monoclinic Mg2Ir2Sn (space group #15) was studied in DFT-r2SCAN, where its mean atomic volume equals 18.8 Å^3/atom.
Within DFT-r2SCAN, tetragonal ScMgIr (space group #107) is found to have a mean atomic volume of 18.4 Å^3/atom.
tetragonal LiMgGaF6 (space group #102) was studied in DFT-r2SCAN, where its mean atomic volume equals 10.5 Å^3/atom.
Within DFT-r2SCAN, orthorhombic Ti2IrPt5 (space group #55) is found to have a mean atomic volume of 14.9 Å^3/atom.
RbYSe4 (space group P4/nbm) was studied in r2SCAN+rVV10, where its mean atomic volume equals 27.7 Å^3/atom.
Within DFT-r2SCAN, hexagonal CaLaNi6Pt2B2 (space group #191) is found to have a mean atomic volume of 13.5 Å^3/atom.
Cs2PbF6 (space group P-3m1) was studied in DFT-r2SCAN, where its mean atomic volume equals 19.9 Å^3/atom.
Within DFT-r2SCAN, rhombohedral Sr3Au2In7 (space group #166) is found to have a mean atomic volume of 26.7 Å^3/atom.
monoclinic Pd4Cu2Au5 (space group #12) was studied in DFT-r2SCAN, where its mean atomic volume equals 15.9 Å^3/atom.
Within DFT-r2SCAN, cubic VRh2Cu (space group #225) is found to have a mean atomic volume of 13.0 Å^3/atom.
Within r2SCAN+rVV10, orthorhombic Ca2AuSb (space group #38) is found to have a mean atomic volume of 27.2 Å^3/atom.
hexagonal Mn3C (space group #182) was studied in DFT-r2SCAN, where its mean atomic volume equals 11.7 Å^3/atom.
Within r2SCAN+rVV10, tetragonal EuPd2Bi2 (space group #129) is found to have a mean atomic volume of 24.6 Å^3/atom.
tetragonal In10GaSn4 (space group #87) was studied in DFT-r2SCAN, where its mean atomic volume equals 29.6 Å^3/atom.
tetragonal Sc2CuGe2 (space group #127) was studied in DFT-r2SCAN, where its mean atomic volume equals 17.5 Å^3/atom.
Within DFT-r2SCAN, tetragonal TbTiSi (space group #129) is found to have a mean atomic volume of 20.8 Å^3/atom. When TbTiSi (P4/nmm) is measured, the volume is 20.44 Å³/atom (diffraction).
WSb3(PO4)6 (space group R3) was studied in r2SCAN+U, where its mean atomic volume equals 14.2 Å^3/atom.
orthorhombic Fe5Zn3 (space group #65) was studied in DFT-r2SCAN, where its mean atomic volume equals 12.3 Å^3/atom.
orthorhombic BaMg2Cu (space group #63) was studied in DFT-r2SCAN, where its mean atomic volume equals 27.5 Å^3/atom.
Within DFT-r2SCAN, tetragonal SrCaRu2Si2 (space group #99) is found to have a mean atomic volume of 21.5 Å^3/atom.
Within DFT-r2SCAN, orthorhombic Sr2Pd5Sn4 (space group #69) is found to have a mean atomic volume of 23.2 Å^3/atom.
Within DFT-r2SCAN, rhombohedral SnGeO3 (space group #148) is found to have a mean atomic volume of 16.7 Å^3/atom.
hexagonal LaNpCl6 (space group #174) was studied in r2SCAN+rVV10, where its mean atomic volume equals 25.7 Å^3/atom.
Within DFT-r2SCAN, tetragonal Zr6RuPt (space group #139) is found to have a mean atomic volume of 20.4 Å^3/atom.
monoclinic CaAu3Ga2 (space group #12) was studied in DFT-r2SCAN, where its mean atomic volume equals 19.8 Å^3/atom.
rhombohedral Sc8GeP3Te4 (space group #166) was studied in DFT-r2SCAN, where its mean atomic volume equals 22.3 Å^3/atom.
SrCa2Zn2In2 (space group R-3m) was studied in DFT-r2SCAN, where its mean atomic volume equals 28.3 Å^3/atom.
SrCaTc2O8 (space group I-4) was studied in DFT-r2SCAN, where its mean atomic volume equals 13.8 Å^3/atom.
orthorhombic Cs2PdICl3 (space group #38) was studied in r2SCAN+rVV10, where its mean atomic volume equals 38.0 Å^3/atom.
monoclinic K2Ru(NO)(NO2)2Cl3 (space group #11) was studied in DFT-r2SCAN, where its mean atomic volume equals 19.0 Å^3/atom. Experiment gives K2Ru(NO)(NO2)2Cl3 (P-1) a volume of 18.68 Å³/atom (diffraction).
hexagonal HfCo5 (space group #191) was studied in DFT-r2SCAN, where its mean atomic volume equals 12.8 Å^3/atom.
C12H24CuN10O8 (space group P-1) was studied in r2SCAN+rVV10, where its mean atomic volume equals 8.8 Å^3/atom.